Simulation summary

r2SCAN+rVV10 gives RbLi2InBr5Cl [P1] (at a pressure of 1 GPa) a calculated Eg of 3.60 eV. DFT-HSE06 gives BiAgSeS [P3m1] a calculated Eg of 0.89 eV. DFT-HSE06 predicts that Cs2MgC2O6 [R-3m] has a calculated Eg of 5.53 eV. DFT-HSE06 predicts that Nb8Ag [I4/mmm] (+0.5% equibiaxial strain in (001)) has a calculated Eg of 0.00 eV. DFT-r2SCAN gives Li2AcAlSe3S [Cm] a calculated Eg of 2.69 eV. DFT-HSE06 predicts that MgAgF4 [I4/mcm] has a calculated Eg of 0.00 eV. DFT-PBEsol predicts that ScTaN2 [P6_3/mmc] has a calculated Eg of 0.00 eV. PBEsol+DMFT gives B2 ZrCo (remark: not the ground state) a calculated Eg of 0.00 eV. GW (G0W0@PBEsol) predicts that ScNbO4 [C2/m] (+0.8% biaxial strain in the (001) plane) has a calculated Eg of 5.12 eV. Experimentally, unstrained ScNbO4 (monoclinic wolframite-type, P2/c) has a band gap of 4.8 eV (powder, UV-vis diffuse reflectance). revM11 predicts that GeO2 [Pa-3] has a calculated Eg of 8.82 eV. When GeO2 (rutile, P42/mnm) is measured, the band gap is 4.6 eV (single crystal, spectroscopic ellipsometry). HSE06+D3(BJ) predicts that H2InI3Br2 [P1] has a calculated Eg of 3.37 eV. DFT-HSE06 predicts that KYS2 [P-3m1] (same cell size and shape as KBiS2) has a calculated Eg of 3.56 eV. When KYS2 (R-3m) is measured, the optical gap is 4.01 eV (at room temperature, from photoluminescence excitation spectra, on an Eu-doped single crystal).